UFe4P12 (Im-3): theory against experiment

Band gap. Experiment gives 0.05 eV (filled skutterudite, single crystal, transport gap from exp(Eg/2kT) fit, resistivity vs temperature). Calculations give 0.38 eV with r²SCAN and 1.08 eV with HSE.

Net moment. Experiment gives 0.0765 μB (saturation moment per atom, filled skutterudite, single crystal, 1.3 K, in fields above 10 T, pulsed-field magnetization). Calculations give 0.118 μB/atom with r²SCAN.

Electronic dielectric constant. Experiment gives 17 (filled skutterudite, cubic, single crystal, infrared reflectance with Kramers-Kronig analysis). Calculations give 21.2 with r²SCAN and PBEsol+U and 17.4 with r²SCAN shifted to the HSE06 gap.